Calculated properties

Within optB88-vdW, hexagonal Rb3Sb [P63/mmc] is found to have a lowest optical phonon frequency at Γ (imaginary shown as negative) of 31.11 cm⁻¹.
Within GGA-PBEsol, ZrTi₃O₈ [Cm] (at 10 gigapascals) is found to have a computed E_gap of 2.93 eV.
CuMgSe₂ [R3m] was studied in r²SCAN, where its cell volume per atom equals 23.2 Å³/atom.
Within HSE03, a nanosheet of BiSbS₃ (remark: doubtful) is found to have an ionization potential (IP) of 6.32 eV.
GaTiTaO₆ [P4₂nm] (at 5 gigapascals) was studied in r2SCAN0, where its computed lowest direct bandgap equals 4.570 eV.
AlScTa₂O₈ [P2] (uniaxial [001] strain of +1%) was studied in SevenNet-l3i5 (machine-learned potential), where its cell volume per atom equals 11.2 Å³/atom.
Within GGA-PBEsol, TiSnS₂Se₂ [P2/m] is found to have a near-Fermi-level density of states (DOS, window half-width ≈ 0.2 eV) of 0.259 states/eV per atom.
Ag₂CdHgAs₂S₆ [P1] was studied in HSE06@PBE, where its computed lowest direct bandgap equals 2.417 eV.
Within GGA-PBEsol, InGaO₃ [R32] (-1% equibiaxial strain in (0001)) is found to have an energy difference ΔE with respect to the unstrained lattice of 2.833 meV/atom and a mean biaxial stress (tension positive) of -3.836 GPa.
crednerite CuMnO₂ was studied in GGA-PBEsol, where its shortest center-to-vertex distance in the O coordination polyhedron equals 1.820 angstrom and its longest center-to-vertex distance in the O coordination polyhedron equals 1.929 angstrom.
Within GGA-PBE, Pt₄GeSi [P6̄m2] is found to have a near-Fermi-level density of states (DOS, window half-width ≈ 0.2 eV) of 0.453 states/eV per atom.
Experimentally, GaN (P63mc) has a volume of 11.52 Å³/atom (diffraction). Within TPSS, wurtzite GaN [P63mc] is found to have a cell volume per atom of 11.6 Å³/atom.